First-principles data

crystal  space group  system  measured  theory  theoretical bandgap [eV]
TaP (tantalum monophosphide)  Fm-3m, No. 225  -  TaP (I41md): band gap 0 eV (metallic, no gap)  HISS  0.0
Sn4CuAuPd2  P-31m, No. 162  -  -  DFT-HSE06  0.0
RaPtCl6  R-3m  -  -  r2SCANh  2.6
GaZnAgS3  Cm, No. 8  -2% biaxial strain parallel to (001)  -  r2SCANh  1.9
W2S3Te  -  isolated sheet  -  GAM  1.6
CeNF  R-3m  -  -  DFT-HSE06  2.2
In7BiO12  P1  on the lattice of BiSb7O12  -  HSE06+D3(BJ)  1.8
Fe6Al2N  P4/mmm  -  -  DFT-r2SCAN  0.0
V3Co  Pm-3n  +1% uniaxial strain along [110]  -  DFT-HSE06  0.0
Al3AgNiPtZr3  P-62m, No. 189  -  -  DFT-r2SCAN  0.0
Sb4Se3  R-3m, No. 166  -1.5% biaxial strain parallel to (0001)  -  r2SCAN+D3(BJ)  0.0
LaCa2SbO6  P21/c, No. 14  -  -  DFT-HSE06  5.3
MgRbCsI4  Cmcm, No. 63  -  -  B1WC  3.7
Ru2SiGe  P21, No. 4  -  RuSi0.5Ge0.5 (alloy, P213): band gap 0.2 eV (electrical transport)  HSEsol  0.6
Ba4AsI5  Immm, No. 71  -  -  TPSS  1.6
TiNa2N2  P-3m1, No. 164  -  -  HISS  0.0
Sn3Sr4Si  Pmm2, No. 25  -  -  TM  0.0
orthorhombic lutetium nickelate  -  strained +2.25% in shear between [010] and [100]  -  DFT-HSE06  0.0
Ge4Si5C3  Cm, No. 8  under 4 GPa  -  GFN1-xTB (tight binding)  0.0
RhAgRb2Cl6  Fm-3m, No. 225  -  -  ωB97X  7.4
Co6WTa  I4mm, No. 107  -  -  rSCAN  0.0
GaSCl  Amm2, No. 38  -0.75% biaxial strain parallel to (001)  -  HSE12  4.3
Mn3HgSe3Te  P3m1, No. 156  alternating spin-up and spin-down (11-20) planes  -  HISS  1.5
beta-caesium lead bromide  -  -  -  B3LYP  3.2